We ran PBE on Ba4TeSe3 [Pm-3m] and found that its energy of formation is -2.0 eV/atom.

When TlSbSTe [Pmm2] is calculated with rVV10, the density is 6.800 g/cm³, the mean distance to the nearest neighbour is 2.996 Å, the lattice constant a is 4.338 Å, the lattice constant b is 6.158 Å, the lattice constant c is 13.32 Å and the mean distance from the Tl site to its first shell of neighbours is 3.043 Å.

We ran PBE on monoclinic CuCoZr2 [Pm] (remark: doubtful: it includes the strain energy of another functional's geometry) and found that its energy of formation is -0.2 eV/atom.

We ran PBEsol on tetragonal NbSF2 [P4/mmm] (-4.5% biaxial strain parallel to (001), zero out-of-plane strain) and found that its lowest optical phonon at the zone centre (negative if imaginary) is 156.1 cm⁻¹.

We ran r2SCAN on tetragonal TiMgO3 [P4mm] and found that its static permittivity is 13. In experiments on TiMgO3 (R-3), the static permittivity is 17 (ceramic, at 5 GHz).

When monoclinic Mo2WGeSi5 [Cm] is calculated with MACE-MPA-0 (machine-learned potential), the volume is 14 Å³/atom.

When a sheet of PbMnCl2I2 (+4.8% biaxial strain in its plane) is calculated with PBEsol+U, the net moment is 0.8 μB/atom.

We ran SevenNet-0 (machine-learned potential) on cubic FeMgCaH6 [F-43m] ((110) plane strained biaxially by +1.5%) and found that its volume is 9 Å³/atom.

When BN [Fmm2] (+1.2% uniaxial strain along [100]) is calculated with r2SCAN+rVV10, the hole mass (harmonic mean over directions) is 0.935 m_e, the energy relative to the unstrained cell is 3.343 meV/atom and the uniaxial stress, positive in tension is 10.28 GPa.

When orthorhombic Ge7Si [Pmm2] ((100) plane strained biaxially by -3%) is calculated with HSE06 (remark: doubtful: the step to a band edge, which was taken from another method's bands, may not hold here), the calculated smallest direct gap is 0.522 eV.

We ran PET-OMat-S (machine-learned potential) on Zr3TiN4 [R-3m] and found that its volume is 12 Å³/atom.

When orthorhombic CoB [Pnma] (-1% uniaxial strain parallel to [100]) is calculated with PET-OMAD-S (machine-learned potential), the volume is 7 Å³/atom. Measurements on unstrained CoB (Pnma) find a volume of 7.86 Å³/atom (diffraction).

When 4H-SiC [P6_3mc] (at a pressure of 9 GPa) is calculated with PBEsol, the volume is 10 Å³/atom. Experimentally, SiC (24-layer polytype, R3m) at ambient pressure has a volume of 10.37 Å³/atom (diffraction).

When tetragonal CoRu2Mo [P4/mmm] is calculated with PBE, the lowest optical phonon at the zone centre (negative if imaginary) is 125.3 cm⁻¹.

When orthorhombic In4Au [Ccce] (+1.5% shear, axes [001] and [010]) is calculated with r2SCAN, the density of states within about 0.2 eV of the Fermi level is 0.375 states/eV per atom, the energy relative to the unstrained cell is 0.007 meV/atom and the shear stress is 0.083 GPa.

We ran PBE on monoclinic Ni5Ge3 [C2/c] ((100) plane strained biaxially by -3%) and found that its volume is 12 Å³/atom.